Simulation summary

formula & symmetry & functional & remark & result & measured \\
\hline
Si5GeP8 & R-3m & hybrid DFT (HSE06) & - & average DOS within approximately ±0.4 eV of the Fermi level 0.257 states/eV per atom; G_VRH 43.92 GPa; Young's modulus (Voigt–Reuss–Hill average) 116.6 GPa; frequency of the highest optical mode at Γ in the computed cell 463.0 cm^-1; excess enthalpy over a mechanical mixture of Fd-3m Ge₃P₄ and Fd-3m Si₃P₄ 18.18 meV atom⁻¹; Poisson's ratio (Hill) 0.327 & - \\
BaMn₂Sb₂ & I4/mmm, no. 139 & DFT (r2SCAN) & not the ground state; doubtful: it relaxed to a cell whose proportions differ from the given one's by over 8% & calculated bandgap energy 0.0 eV & band gap 0.41 eV (tetragonal ThCr2Si2-type, four-probe electrical resistivity) \\
Sc₅YN₆ & Pmmm, no. 47 & TASK & doubtful & electron band mass 0.27 m₀ & - \\
Zn₂SnS₄ & I-4, no. 82 & hybrid DFT (HSE06) & - & calculated bandgap energy 2.6 eV & - \\